Calculated properties

Compound	Symmetry	Case	observed	Functional	Average volume per atom [Å3/atom]
AlAuHf	Amm2	-	-	r²SCAN	18
argon	Pm-3n	-	-	HSE06+D3	47
RbNaAg2Se2	P-3m1	-	-	GGA-PBEsol	25
ZrPt2S2Te4	P3m1	at 1.5 GPa	-	rVV10	24
BaBi2CaZn	Cmc2_1	-	-	GGA-PBEsol	32
CsRb2MgBr5	Immm	-0.75% biaxial strain in the (100) plane	-	PET-MAD-S 1.6+D3(BJ) (machine-learned potential)	36
CSe2TaV	P3m1	+1.5% biaxial strain in the (11-20) plane	-	HSE06+D3(BJ)	15
CSnYZr	P6_3mc	-	-	GGA-PBEsol	19
IrLiSe2	P-3m1	-	-	GAM	19
gallium	R-3m	-	Ga (Cmcm): volume = 18.63 Å³/atom (220 K, diffraction)	HSE	22
As4Ca2SrTl2	C2/m	-	-	GGA-PBEsol	29
In3GaSb4	P-4m2	-	-	r2SCAN+SOC	34
GeO8Ti3	P-4m2	-	-	r²SCAN	11
silver aluminum disulfide	P4_2/m	-	AgAlS2 (P3m1): volume = 18.14 Å³/atom (diffraction)	TPSS	31
LaNiGe3	I4mm	-	-	r2SCAN+rVV10	19
LaSF	P4/nmm	-	volume = 19.09 Å³/atom (diffraction)	DFT-LDA	18
AlAsGaIn2Sb3	P1	-	-	GGA-PBEsol	30
In2Si2O7	C2/m	-	volume = 11.89 Å³/atom (300 K, diffraction)	PET-OMAD-S (machine-learned potential)	12
InGa5Sb6	R3	+1% biaxial strain in the (0001) plane	-	GGA-PBEsol	30
Br6CaIn2Pb	R3	+1.5% uniaxial strain along [0001]	-	r2SCAN+SOC	37
GeMo2Sn	R-3m	-	-	r²SCAN	22
Cd2MgS2Se	Imm2	at 1 GPa	-	GGA-PBEsol	25
CdInLaY	F-43m	-	-	HSE	29
eta-AuSn4	Ccce	-	AuSn4 (Aea2): volume = 24.84 Å³/atom (diffraction)	HSE12s	25
HgHfO3	R-3c	-	-	HSE	13
Co2Ti2Y	Fmmm	-	-	r²SCAN	17
Al2Ga2In3P7	R3m	-	-	PET-OMat-S (machine-learned potential)	23
A15 AuZr3	-	-	volume = 20.64 Å³/atom (diffraction)	rMS-RPBEl	21
NH4At	P-43m	-	-	MS1	15
MgIrCuGa	F-43m	-	-	BLYP	15
CuRu	I4_1/amd	-	-	GGA-PBEsol	12
tetragonal AIS	-	-	volume = 24.16 Å³/atom (diffraction)	PET-MAD-S 1.6 (machine-learned potential)	25